{"compound": "Cr1 N4 Ta2 Ti1", "space_group": "#160", "method": "DFT-PBEsol", "theoretical band gap E_g [eV]": 0.00}
{"compound": "Ti8V", "space_group": "I4/mmm", "method": "r2SCAN-L", "density of states within about 0.2 eV of the Fermi energy [states/eV per atom]": 2.058}
{"compound": "tin(II) oxide (SnO)", "space_group": "#29", "method": "WC", "directional harmonic mean hole mass ⟨1/m_h*⟩⁻¹ [m₀]": 0.883}
{"compound": "Zr3TiO8", "space_group": "P-43m", "system": "-2.4% biaxial strain in the (001) plane", "method": "LDA+U", "theoretical smallest direct gap [eV]": 3.654}
{"compound": "Pt5Ge", "space_group": "C2/m", "method": "DFT-PBEsol", "formation energy [eV per atom]": -0.20}
{"compound": "In2Ga2BAs5", "space_group": "R3m", "method": "TM", "density of states within about 0.2 eV of the Fermi energy [states/eV per atom]": 0.035}
{"compound": "BaSrPb2Se4", "space_group": "P2/m", "method": "DFT-PBEsol", "remark": "without LO-TO splitting", "highest phonon wavenumber at q = 0 (without LO–TO splitting) [cm^-1]": 147}
{"compound": "Mo1 Se8 V2", "space_group": "#35", "method": "TASK", "density of states within about 0.4 eV of the Fermi energy [states/eV per atom]": 0.322}
{"compound": "Pu4As3P", "space_group": "Pm-3m", "method": "AM05", "magnetization M [μB/atom]": 2.48}
{"compound": "Cl6 Rb1 V1", "space_group": "#12", "method": "BLYP+U", "remark": "doubtful", "directional harmonic mean hole mass ⟨1/m_h*⟩⁻¹ [m₀]": 3.406}
{"compound": "Au2 Ba2 Sn1", "space_group": "#15", "method": "DFT-PBEsol", "density of states within about 0.2 eV of the Fermi energy [states/eV per atom]": 0.337, "Voigt–Reuss–Hill shear modulus [GPa]": 18.64, "E_VRH [GPa]": 49.42, "ν_H": 0.326, "polycrystalline longitudinal sound velocity [km/s]": 2.819, "isotropic aggregate V_S [km/s]": 1.434}
{"compound": "Fe7Ni", "space_group": "I4/mmm", "method": "EAM (force field)", "Voigt–Reuss–Hill shear modulus [GPa]": 72.79, "E_VRH [GPa]": 190.3, "c11 [GPa]": 292.1, "c12 [GPa]": 63.50, "c13 [GPa]": 139.8, "c33 [GPa]": 211.8}
{"compound": "Pd5 Ti3", "space_group": "#123", "system": "at 20 GPa", "method": "HSE12s+SOC", "atomic volume [Å3/atom]": 13.9}
{"compound": "Au1 Ge1 Hf1 Si1", "space_group": "#129", "method": "DFT (LDA)", "density of states within about 0.2 eV of the Fermi energy [states/eV per atom]": 0.428}
{"compound": "Mn1 Rh2 Si1", "space_group": "#225", "method": "DFT-PBEsol", "bulk modulus K [GPa]": 238}
{"compound": "Mn2AlB2 MAB phase", "space_group": "Cmmm", "system": "+2.4% biaxial strain in the (001) plane, other dimensions held", "method": "TASK", "magnetization M [μB/atom]": 1.01}
{"compound": "β-NbPt3", "system": "at 15 GPa", "method": "DFT-r2SCAN", "distance from niobium to the furthest atom in its first coordination sphere [Å]": 2.806, "relative volume change [%]": -4.741}
{"compound": "Fe3C", "space_group": "P6322", "system": "-0.75% biaxial strain in the (0001) plane", "method": "MS0", "density of states within about 0.2 eV of the Fermi energy [states/eV per atom]": 0.547, "spin polarization near the Fermi level [%]": -21.92, "highest spin moment of any atom [μ_B]": 2.185}
{"compound": "In1 Pb2", "space_group": "#139", "method": "MACE-MPA-0 (machine-learned potential)", "formation energy [eV per atom]": 0.01}
{"compound": "Al1 Ga4 In1 O12 Sc2", "space_group": "#5", "system": "-2% uniaxial strain along [100]", "method": "DFT-r2SCAN", "remark": "doubtful", "directional harmonic mean hole mass ⟨1/m_h*⟩⁻¹ [m₀]": 2.429}
{"compound": "Ag2 Al1 H5", "space_group": "#123", "method": "PBEsol+SOC", "theoretical band gap E_g [eV]": 0.00}
{"compound": "monoclinic yttrium orthoniobate", "method": "DFT-HSE06", "conduction-band effective mass [m₀]": 1.28}
{"compound": "rubidium tetrafluoroaurate(III) (RbAuF4)", "space_group": "#123", "system": "at 2.5 GPa", "experiment": "RbAuF4 (I4/mcm) at ambient pressure: volume = 18.86 Å³/atom (diffraction)", "method": "DFT-r2SCAN", "atomic volume [Å3/atom]": 18.4}
{"compound": "Ga2 Pb1", "space_group": "#139", "method": "WC", "remark": "doubtful: it includes the strain energy of another functional's geometry", "formation energy [eV per atom]": 0.06}
{"compound": "Ru3 Ta2 V1", "space_group": "#194", "method": "DFT-r2SCAN", "atomic volume [Å3/atom]": 15.2}
{"compound": "Cu2 O4 Y1", "space_group": "#88", "method": "DFT-PBEsol", "atomic volume [Å3/atom]": 10.7}
{"compound": "B3 Os2", "space_group": "#194", "experiment": "bulk modulus = 402 GPa (295 K, energy-dispersive XRD in a Paris-Edinburgh cell to 5.4 GPa)", "method": "DFT-HSE06", "bulk modulus K [GPa]": 371}
{"compound": "Be12Ta", "space_group": "I4/mmm", "method": "DFT-r2SCAN", "formation energy [eV per atom]": -0.15}
{"compound": "sodium hydride (NaH)", "space_group": "#194", "method": "WC", "theoretical band gap E_g [eV]": 3.11}
{"compound": "C4H10N4S2", "space_group": "P-1", "system": "at 4 GPa", "method": "RS-DDH", "theoretical smallest direct gap [eV]": 5.598}
{"compound": "SnGe2SeTe2", "space_group": "P-3m1", "system": "+3% biaxial strain in the (11-20) plane", "method": "PET-MAD-S 1.6 (machine-learned potential)", "atomic volume [Å3/atom]": 28.1}
{"compound": "Ca1 Na2 Se2", "space_group": "#164", "system": "on the lattice of CaAg2Se2", "method": "DFT-PBEsol", "directional harmonic mean hole mass ⟨1/m_h*⟩⁻¹ [m₀]": 1.057}